Simulation summary

## TiMo (space group Cmmm, #65), +2.4% shear strain between [100] and [010]
DFT-PBEsol results
density of states within about 0.2 eV of the Fermi energy: 1.138 states/eV per atom
Fermi-surface average of vF: 4.635 10⁵ m/s
total energy per atom referenced to zero strain: 1.273 meV atom⁻¹
shearing stress: 1.165 GPa

## tetragonal PbTiO3 (space group P4mm)
PBE0 results
computed minimum direct band gap: 4.259 eV

## CaTi2ZrO6 (space group Fm-3m, #225)
SevenNet-l3i5 (machine-learned potential) results
shear modulus (VRH average): 68.63 GPa
E_VRH: 182.7 GPa
elastic tensor component C11: 348.3 GPa
elastic tensor component C12: 95.63 GPa
elastic tensor component C44: 44.48 GPa

## SnO2 (tin dioxide) (space group P6_222, #180)
SevenNet-0 (machine-learned potential) results
ΔE relative to C2221: 33.34 meV atom⁻¹

## Mg2Cd4S3Se3 (space group P3m1, #156)
DFT (LDA) results
hole effective mass (harmonic mean over directions): 0.353 m₀

## FeNiO2 (space group P4/mmm), -2.25% biaxial strain in the (001) plane, other dimensions held
DFT-PBE results
density of states within about 0.2 eV of the Fermi energy: 0.948 states/eV per atom
Fermi-surface average of vF: 1.386 10⁵ m/s
spin polarisation of the electronic states near the Fermi level: -83.90 %
largest single-site spin moment (m_max): 3.684 μ_B

## AgInTe2 (silver indium telluride) (space group R3m, #160)
AM05 results
atomic volume: 27 Å³/atom
experiment: AgInTe2 (I-42d): volume = 33.02 Å³/atom (diffraction)

## MoSTe (space group P6_3mc, #186)
DFT (LDA) results
atomic volume: 20 Å³/atom

## ZrGe2SiO8 (space group Immm, #71)
PET-MAD-S 1.6 (machine-learned potential) results
atomic volume: 10 Å³/atom

## ZrN (zirconium nitride) (space group P6_3/mmc, #194), +0.5% uniaxial strain along [0001]
rev-vdW-DF2 results
atomic volume: 12 Å³/atom
experiment: unstrained ZrN (Fm-3m): volume = 11.99 Å³/atom (diffraction)

## In2Ga2PBi3 (space group Pmm2, #25)
PET-MAD-S 1.6 (machine-learned potential) results
heat of formation: -0.1 eV per atom

## HfWO5 (space group Pmn2_1, #31), -0.5% uniaxial strain along [100]
HSE06@PBE results
computed electronic band gap: 2.5 eV

## Ni2NCl (space group P-4m2, #115)
DFT (LDA) results
lowest ω_opt(Γ) (< 0 if imaginary): 140.1 cm⁻¹

## PtPdSi (space group F-43m, #216), -1.5% biaxial strain in the (001) plane
r2SCAN+rVV10 results
density of states within about 0.2 eV of the Fermi energy: 0.323 states/eV per atom
Fermi-surface average of vF: 8.712 10⁵ m/s

## InGa2AlO6 (space group R3)
MACE-MPA-0 (machine-learned potential) results
shear modulus (VRH average): 83.65 GPa
E_VRH: 217.8 GPa
elastic tensor component C11: 335.5 GPa
elastic tensor component C12: 155.0 GPa
elastic tensor component C13: 103.8 GPa
elastic tensor component C33: 275.9 GPa

## BaMnCu2 (space group P4/mmm, #123)
SevenNet-l3i5 (machine-learned potential) results
shear modulus (VRH average): 28.00 GPa
E_VRH: 69.44 GPa
elastic tensor component C11: 53.95 GPa
elastic tensor component C12: 32.02 GPa
elastic tensor component C13: 31.82 GPa
elastic tensor component C33: 125.5 GPa

## ordered Na0.75Li0.25S (space group P3m1, #156), +1% biaxial strain in the (0001) plane
r2SCAN0 results
computed electronic band gap: 3.4 eV

## LiPbN (space group P4_2/mmc, #131)
DFT-r2SCAN results
density of states within about 0.2 eV of the Fermi energy: 0.201 states/eV per atom

## BaMg4Si3 (space group P4/mmm, #123)
PET-OMAD-S (machine-learned potential) results
heat of formation: -0.3 eV per atom

## MgNbSc2 (space group Pmm2), at 8 GPa
DFT-PBE results
remark: doubtful: the average over energy may be far from the value at the Fermi level itself, and can even change the other way
density of states within about 0.2 eV of the Fermi energy: 1.131 states/eV per atom

## WMoS3Se (space group P3m1), -3% uniaxial strain along [1-100]
PBE+D3(BJ) results
lattice constant a: 3.116 Å
unit cell dimension c: 24.64 Å
density: 7.159 g/cm^3
avg. NN distance rNN: 2.403 Å
shortest bond length from W to its first coordination sphere: 2.384 Å
longest W bond length in the first coordination shell: 2.528 Å

## SiO2 (silica) (space group Pna2_1, #33), +2.4% uniaxial strain along [010]
DFT-PBEsol results
atomic volume: 16 Å³/atom
experiment: unstrained SiO2 (P3221): volume = 12.56 Å³/atom (298 K, diffraction)

## Li2MnCoP2 (space group P-4m2, #115)
DFT-PBEsol results
remark: without LO-TO splitting
highest Γ-point phonon frequency: 428 cm⁻¹

## MnFe3 (space group Cmmm, #65)
DFT-PBE results
lattice constant a: 2.806 Å
lattice constant b: 3.990 Å
unit cell dimension c: 8.043 Å
density: 8.204 g/cm^3
avg. NN distance rNN: 2.439 Å

## AlBN2 (space group P3m1, #156)
DFT-PBEsol results
remark: without LO-TO splitting
highest Γ-point phonon frequency: 1019 cm⁻¹

## ZrSi5N8 (space group Pm, #6)
DFT-PBE results
hole effective mass (harmonic mean over directions): 1.173 m₀

## Lu3La3Ga2O10 (space group Fmm2), on the lattice of Eu3La3Ga2O10
DFT-HSE06 results
computed electronic band gap: 1.5 eV

## TiMoN2 (space group P3m1, #156)
DFT (LDA) results
density of states within about 0.2 eV of the Fermi energy: 0.420 states/eV per atom
Fermi-surface average of vF: 2.505 10⁵ m/s

## cubic Laves phase NbCr2, +2% biaxial strain in the (111) plane
PET-OMat-S (machine-learned potential) results
total energy per atom referenced to zero strain: 9.029 meV atom⁻¹
average in-plane stress (σxx + σyy)/2 (tensile > 0): 5.202 GPa

## In3GaSe3S (space group P3m1), +2.4% uniaxial strain along [11-20]
PBE+D3(BJ) results
remark: doubtful: the gap is so narrow that the bands may be inverted
hole effective mass (harmonic mean over directions): 0.102 m₀

## In2GeSiO7 (space group Cm, #8)
r2SCAN+D3(BJ)-ATM results
average high-frequency dielectric constant: 3.393
zero-frequency electronic refractive index (directional average): 1.842

## ordered Hf0.5Zr0.5S2 (space group P3m1, #156)
r2SCAN+D3(BJ) results
elastic tensor component C13: 9.38 GPa
elastic tensor component C33: 36.32 GPa
elastic tensor component C44: 7.02 GPa
Hill-averaged Poisson ratio: 0.246